Crystal & Symmetry & System & Method & Remark & Result & experimental value \\
\hline
MgLa2HfO6 & No. 148 & - & PBEsol & - & formation enthalpy -3.46 eV per atom & - \\
SnIn4Te7 & P-3m1 & on the lattice of SnSb4Te7 & HSE06 & - & average DOS within approximately ±0.4 eV of the Fermi level 0.195 states/eV per atom & - \\
layered LiNiO2 & R-3m & - & r2SCAN & - & average DOS within approximately ±0.2 eV of the Fermi level 0.527 states/eV per atom; avg. Fermi velocity v_F 1.808 10⁵ m/s; spin polarisation near the Fermi level 100 %; maximum site-projected spin moment 0.943 Bohr magnetons & - \\
BaPd3Ge & No. 74 & - & PBEsol & - & bulk modulus K 88 GPa & - \\
PtCuGaAl & No. 216 & - & SCAN & - & average DOS within approximately ±0.2 eV of the Fermi level 0.203 states/eV per atom; avg. Fermi velocity v_F 12.21 10⁵ m/s & - \\
SnGe3Te4 & Pmmm & at 1 GPa & PBEsol & - & volume per atom 26.6 Å^3/atom & - \\
MnFe4Co4Ni & No. 99 & +3% axial strain in the [110] direction & r2SCAN & - & magnetic moment per atom 2.14 μB/atom & - \\
YRh2GaPb & No. 129 & - & r2SCAN & - & bulk modulus K 116 GPa & - \\
InGaAsSb & No. 123 & - & r2SCAN & - & average DOS within approximately ±0.2 eV of the Fermi level 0.545 states/eV per atom; avg. Fermi velocity v_F 8.189 10⁵ m/s & - \\
CsKO8BrCl & No. 160 & - & PBEsol & - & volume per atom 17.9 Å^3/atom & - \\
Ca2Ni2O5 & P4/mmm & +3.6% biaxial strain in the (110) plane & PBEsol+DMFT & - & theoretical band gap 0.00 eV & - \\
ScCu2GeP & No. 107 & - & HSEsol & - & theoretical band gap 0.00 eV & - \\
MgBePbSiAs4 & C2 & - & r2SCAN & - & formation enthalpy -0.23 eV per atom & - \\
Y3ScO6 & No. 148 & - & TPSSh & - & theoretical band gap 5.66 eV & - \\
TiPtPb & No. 216 & at the lattice parameters of HfPtPb & r2SCAN & - & polycrystalline longitudinal sound velocity 3.690 km s⁻¹; aggregate shear-wave velocity V_S 1.902 km s⁻¹; θ_D^el 225.8 K & - \\
Cd2Zn5S4Se3 & No. 160 & - & PET-MAD-S 1.6 (machine-learned potential) & - & lowest Γ-point phonon frequency excluding acoustic modes (imaginary reported as negative) 24.67 cm⁻¹ & - \\
Na3Mn2BiO6 & No. 5 & - & r2SCAN & - & theoretical smallest direct gap 1.391 eV & - \\
AsSe & No. 14 & -1% axial strain in the [010] direction & r2SCAN+D3(BJ) & - & a-axis length 6.756 angstrom; b-axis lattice constant 13.71 angstrom; c lattice constant 10.05 angstrom; mass density 4.792 g/cm^3; mean nearest-neighbour (NN) spacing 2.385 angstrom; shortest As–neighbor distance in the first coordination shell 2.380 angstrom & AsSe (P21/c): a = 6.73 Å (single crystal, single-crystal X-ray diffraction, on the paper's own axes); unstrained AsSe (monoclinic, P21/c): density = 4.811 g/cm³ \\
C10H14N4NiO10 & P-1 & at 6 GPa & HSEsol & - & magnetic moment per atom 0.05 μB/atom & - \\
C4H16Cl6N2Pt & No. 71 & -0.8% axial strain in the [100] direction & r2SCAN+D3(BJ) & - & ΔE vs. the undeformed cell 0.051 meV atom⁻¹; uniaxial normal stress (compression negative) -0.161 GPa & - \\
Mg6S4SeTe & No. 8 & - & HSE06 & - & theoretical band gap 2.73 eV & - \\
VGeO4 & I-4 & - & PBEsol & - & theoretical band gap 0.00 eV & - \\
SrCa3Ru2Ga2 & No. 8 & strained +3.38% in shear between [010] and [100] & PBEsol & - & average DOS within approximately ±0.4 eV of the Fermi level 0.678 states/eV per atom; ΔE vs. the undeformed cell 1.921 meV atom⁻¹; shear stress 0.600 GPa & - \\
AgCuSe & No. 194 & at the lattice parameters of NaCuSe & PBEsol & - & mean nearest-neighbour (NN) spacing 2.612 angstrom; mean Ag-site bond distance (CN = 12) 3.130 angstrom & - \\
ZnS & P3m1 & - & GW (G₀W₀@r2SCAN) & doubtful: the k-mesh, or the interpolation on it, may be too coarse & theoretical smallest direct gap 3.543 eV & ZnS (sphalerite, F-43m): band gap = 3.6 eV (at Γ) \\
Mg2Hg2S3Te & No. 47 & - & r2SCAN & - & volume per atom 21.8 Å^3/atom & - \\
Y5ScSb6 & No. 12 & +1.5% biaxial strain parallel to (001) & PET-OMat-S (machine-learned potential) & - & volume per atom 29.6 Å^3/atom & - \\
OsReO6 & - & sheet, isotropic in-plane strain of +1.6% & r2SCAN+rVV10 & - & magnetic moment per atom 0.15 μB/atom & - \\
In6AlPSb6 & Imm2 & - & HSE06 & doubtful: it includes the strain energy of another functional's geometry & formation enthalpy -0.23 eV per atom & - \\
Cu3BiSe4 & No. 12 & - & HSE06 & - & theoretical band gap 0.00 eV & - \\
Ru2RhAgAl6 & No. 38 & - & r2SCAN+rVV10 & - & formation enthalpy -0.61 eV per atom & - \\
Bi & No. 62 & initial structure: Pnma & PBEsol+D3 & doubtful: the k-mesh, or the interpolation on it, may be too coarse & average DOS within approximately ±0.2 eV of the Fermi level 0.449 states/eV per atom; avg. Fermi velocity v_F 6.116 10⁵ m/s & - \\